First-principles data

Calculations on Li2 O6 Sn1 Te1 (Pnn2, no. 34) with DD-r2SCANH with spin-orbit coupling yield a smallest vertical gap relative to the band gap Eg, both from DD-r2SCANH of 0.00 eV. Calculations on NaF (Cmmm) with HSE06 hybrid DFT yield a calculated minimum direct band gap of 7.89 eV. Experiment gives NaF (NaCl structure, Fm-3m) a band gap of 11.6 eV. With r2SCAN+rVV10, we obtain for Cs2 I6 Tc1 (Fm-3m, no. 225) a largest atom-resolved magnetic moment of 2.37 Bohr magnetons, a Js of 0.00 T and a min(E_non-FM) − EFM of -12 meV per magnetic atom. Calculations on alpha-bismuth ferrite with HSE06 hybrid DFT yield an atomic volume of 12.6 Å^3/atom. In experiments on BiFeO3 (R3c), the volume is 12.48 Å³/atom (diffraction).